Simulation summary

rock-salt MnO in Fm-3m | revPBE | a-axis length: 4.475 angstrom [lab value: a = 4.44 Å (NaCl-type, above 120 K)]
NH6AsO4 in I-42d | vdW-DF-cx | volume: 9.4 Å^3/atom [lab value: volume 9.53 Å³/atom (diffraction)]
Ni₃₁Si₁₂ in P321 | HSE06+D3 | Ni spin moment: 0.00 μ_B
Tl₂CdSnSe₄ in I4̄2m | optB86b-vdW | a-axis length: 8.050 angstrom | c: 6.912 angstrom [lab value: a = 8.049, c = 6.857 Å (polycrystal, powder X-ray diffraction)]